| compound | space group | system | method | remark | highest-frequency Γ mode without LO–TO splitting [cm-1] | lab value |
|---|---|---|---|---|---|---|
| rhombohedral Cd₅Mg₂STe₆ | R3m, no. 160 | (0001) plane strained biaxially by +2.4%, remaining dimensions unchanged | HSE | without LO-TO splitting | 349 | - |
| FeCu4S4 | I-42m | +2% uniaxial strain along [001] | MACE-MPA-0 (machine-learned potential) | without LO-TO splitting | 331 | - |
| Cr3B4 | Immm | - | r²SCAN | without LO-TO splitting | 933 | - |
| tetragonal lanthanum aluminum germanide | I4₁md, no. 109 | same cell size and shape as LaNiGe | PET-OMat-S (machine-learned potential) | without LO-TO splitting | 411 | unstrained LaAlGe (body-centred tetragonal, I41md): highest zone-centre phonon 353 cm⁻¹ (single crystal, 300 K, polarised Raman) |
| rhombohedral Au₂Mo₃V₃ | R32, no. 155 | - | r²SCAN | without LO-TO splitting | 235 | - |
| hexagonal NiRu₅ | P6̄m2, no. 187 | +1.2% axial strain in the [11̄00] direction | GGA-PBEsol | without LO-TO splitting | 275 | - |
| YScIn2N4 | I4/mmm | at 8 GPa | GGA-PBEsol | without LO-TO splitting | 514 | - |
| tetragonal Cu₄Pd | I4/m, no. 87 | +2.25% axial strain along [001] at fixed cross-section | r²SCAN | without LO-TO splitting | 216 | - |